Calculated properties

MEAM (force field) predicts that the (10-10) surface of hcp Y (space group P63/mmc) (12.5 Å film) has a surface energy of 1.59 J/m².
In the lab, TiSi2 (Fddd) shows a volume of 14.14 Å³/atom (diffraction). PBE gives C49 TiSi2 (space group Cmcm) a volume of 14.3 Å³ per atom.
PBE predicts that SrAl2Si2 (space group P-3m1) (remark: doubtful: it includes the strain energy of another functional's geometry) has a formation energy of -0.30 eV per atom.
When InSe (phase not stated) is measured, the density is 5560 kg/m³. PBE+D3(BJ) gives monoclinic InSe a lattice constant a of 11.89 Å, a lattice constant b of 4.140 Å, a lattice constant c of 4.504 Å, a density of 6.210 g/cm³, a mean distance to the nearest neighbour of 2.689 Å and a β of the conventional cell of 110.8 °.